Task: estimate the r2SCAN meta-GGA result for NaBe7Sn8As16 in I-4.
Answer: shear modulus 33 GPa and Young's modulus 84 GPa

Task: estimate the r2SCAN+rVV10 result for Cs3Bi2Br9 in P-3m1, #164.
Answer: shear modulus 8 GPa and Young's modulus 21 GPa

Q: What does r2SCAN+rVV10 give for Y2MgTe4 in R-3m, #166?
A: The shear modulus is 19 GPa and the Young's modulus is 46 GPa.

Task: estimate the r2SCAN meta-GGA result for La3Au4 in R-3.
Answer: shear modulus 21 GPa and Young's modulus 57 GPa

Q: What does r2SCAN+rVV10 give for InSnO2 in R-3m?
A: The shear modulus is 48 GPa and the Young's modulus is 128 GPa.

Q: What does r2SCAN+rVV10 give for Ag2CdSiS4 in Pc, #7?
A: The shear modulus is 15 GPa and the Young's modulus is 41 GPa.

Q: What does r2SCAN meta-GGA give for ScCuIn2 in I4/mmm?
A: The shear modulus is 44 GPa and the Young's modulus is 111 GPa.

Task: estimate the r2SCAN meta-GGA result for Fe3Ni8 in P4/mmm.
Answer: shear modulus 105 GPa and Young's modulus 271 GPa

Task: estimate the r2SCAN+rVV10 result for Cd3ZnO4 in Pmn2_1, #31.
Answer: shear modulus 19 GPa and Young's modulus 53 GPa

Task: estimate the r2SCAN meta-GGA result for LaRh2Ge in Cmcm, #63.
Answer: shear modulus 42 GPa and Young's modulus 113 GPa

Q: What does r2SCAN meta-GGA give for HfZrO in Pmn2_1, #31?
A: The shear modulus is 111 GPa and the Young's modulus is 274 GPa.

Task: estimate the r2SCAN meta-GGA result for holmium gallium garnet (Ho3Ga5O12).
Answer: shear modulus 92 GPa and Young's modulus 237 GPa

Task: estimate the r2SCAN+rVV10 result for RbHgSb in P6_3/mmc, #194.
Answer: shear modulus 16 GPa and Young's modulus 40 GPa

Task: estimate the r2SCAN+U result for Rb2Ti2O5 in C2/m, #12.
Answer: shear modulus 34 GPa and Young's modulus 86 GPa

Q: What does r2SCAN+U give for rutile TiO2?
A: The shear modulus is 121 GPa and the Young's modulus is 310 GPa.
In the lab, it shows a shear modulus of 113.6 GPa (rutile, 298 K) and a Young's modulus of 285.1 GPa (Hill average of measured elastic constants).

Q: What does r2SCAN meta-GGA give for MgNi5As2 in Immm?
A: The shear modulus is 50 GPa and the Young's modulus is 134 GPa.